Simulation summary

TiSi₂O₆ (C222, orthorhombic) was studied in r²SCAN, where its calculated minimum direct band gap equals 4.758 eV.
In the lab, unstrained FeAsS (P21/c) shows a band gap of 0.78 eV. arsenopyrite iron arsenic sulfide (+2% biaxial strain in the (100) plane) was studied in r²SCAN, where its calculated minimum direct band gap equals 1.001 eV.
In the lab, unstrained SiC (3C, F-43m) shows a smallest direct gap of 6.0 eV (298 K). Within PBE, 3C-silicon carbide (+1% uniaxial strain along [001]) is found to have a calculated minimum direct band gap of 4.503 eV.
Within HSEsol, LaCuHf₂O₆ (P4/mmm, tetragonal) is found to have a calculated minimum direct band gap of 2.749 eV.
Within HSE06@PBE, InGaAl₂P₄ (Amm2, orthorhombic) is found to have a calculated minimum direct band gap of 2.192 eV.
Tl3AsS3 (R3m) was studied in PBE, where its calculated minimum direct band gap equals 0.770 eV.
In experiments on unstrained Cs2SnGeBr6 (alloy, Pm-3m), the band gap is 1.9 eV (diffuse reflectance). Within PBEsol, Cs2SnGeBr6 (P4/mmm) (on the lattice of Cs2SnGeI6) is found to have a calculated minimum direct band gap of 0.815 eV.
Within PBEsol+D3, InGaSeTe (R3m, rhombohedral) (-2.4% biaxial strain in the (0001) plane) is found to have a calculated minimum direct band gap of 0.747 eV.
Within r2SCANh, ScGaAl₂N₄ (P4̄2m, tetragonal) is found to have a calculated minimum direct band gap of 4.686 eV.
A nanosheet of TiSn₂S₆ (+0.75% biaxial strain in its plane) was studied in TPSS, where its calculated minimum direct band gap equals 1.079 eV.
Measurements on LaZrNO2 (Pnma) find a band gap of 2.8 eV. Within HSE06@PBE, LaZrNO₂ (Pmma, orthorhombic) is found to have a calculated minimum direct band gap of 2.528 eV.
ScInO₃ (P6₃/mmc, hexagonal) was studied in PBEsol, where its calculated minimum direct band gap equals 2.304 eV.
Within GW (G0W0 from LDA), WMoS3Te (P3m1) (-1.5% biaxial strain in the (0001) plane) is found to have a calculated minimum direct band gap of 1.375 eV.
In experiments on unstrained GeO2 (rutile, P42/mnm), the band gap is 4.68 eV (10 K, optical absorption). tetragonal germania (+2.25% biaxial strain in the (110) plane) was studied in HSE06@PBE, where its calculated minimum direct band gap equals 2.363 eV.
barium indium niobate (P4/mmm, tetragonal) was studied in PBE, where its calculated minimum direct band gap equals 1.438 eV.
CdSnO₂ (P4/nmm, tetragonal) was studied in LDA, where its calculated minimum direct band gap equals 1.304 eV.